Simulation summary

## C$_{4}$H$_{5}$N$_{3}$O$_{2}$ (P1, no. 1)
EV93 results
m$_{h}$* (harmonic average over directions): 1.935 m₀

## L10 FePt (P4/mmm)
revTPSS results
volume: 13.5 Å³ per atom
measured: volume = 13.80 Å³/atom (diffraction)

## Bi2AlS4I (C2/m), +2% biaxial strain in the (001) plane
LDA results
calculated lowest direct band-gap energy E$_{dir}$: 1.693 eV

## InSnCrCl6 (P3), +4.5% shear strain between [1-100] and [11-20]
vdW-DF-cx results
magnetic moment per atom: 0.33 μB per atom

## NbW$_{4}$Cr$_{5}$ (P4/mmm, no. 123)
r2SCAN results
remark: doubtful: the cells may be in different spin or electronic states, so their differences needn't come from the stated change
ΔE$_{f}$: 0.14 eV/atom

## Au$_{3}$NbS$_{3}$Se (R3m, no. 160)
PBEsol results
theoretical density: 7.040 g/cm3
average nearest-neighbour interatomic distance: 2.412 Å
average Au-site bond length (4 nearest neighbors): 2.499 Å

## Nb$_{2}$N (P4$_{2}$/mnm, no. 136)
HSE06 results
calculated energy band gap: 0.00 eV
measured: Nb2N (hexagonal, P63/mmc): band gap = 0 eV (a metal, no gap)

## Na$_{2}$H$_{4}$InO$_{4}$I (P4/nmm, no. 129)
GAM results
volume: 15.5 Å³ per atom

## TaO$_{2}$ (P2$_{1}$/c, no. 14)
PBEsol results
DOS within ~0.4 eV of E$_{F}$: 0.146 states/eV per atom
energy relative to the rutile phase: -25.52 meV per atom

## ordered InTe$_{0.5}$Se$_{0.25}$S$_{0.25}$ (R3m, no. 160)
B3PW91 results
calculated energy band gap: 1.22 eV

## Cd2AuZn3 (R-3m), +2% biaxial strain in the (0001) plane, other dimensions held
vdW-DF results
calculated energy band gap: 0.00 eV

## Rb$_{2}$SeCl$_{6}$ (Fm$\bar{3}$m, no. 225)
HSEsol results
calculated lowest direct band-gap energy E$_{dir}$: 3.515 eV
m$_{h}$* (harmonic average over directions): 1.934 m₀

## Sc$_{3}$PO$_{2}$ (C2/c, no. 15)
PBEsol results
calculated energy band gap: 0.00 eV

## Ba$_{3}$ScSn$_{2}$O$_{9}$ (P$\bar{3}$m1, no. 164)
MACE-MPA-0 (machine-learned potential) results
isotropic shear modulus μ (Hill approximation): 66.89 GPa
isotropic Young's modulus in the Voigt–Reuss–Hill (VRH) scheme: 170.6 GPa
C$_{11}$: 213.5 GPa
C$_{12}$: 80.27 GPa
C$_{13}$: 85.30 GPa
C$_{33}$: 211.5 GPa

## Mg$_{4}$CuPdGe$_{2}$ (P$\bar{6}$m2, no. 187)
HSE06 results
calculated energy band gap: 0.00 eV

## HfRh$_{4}$In$_{2}$Si (P4/mmm, no. 123), -2% biaxial strain in the (001) plane
r2SCAN-L results
DOS within ~0.2 eV of E$_{F}$: 0.427 states/eV per atom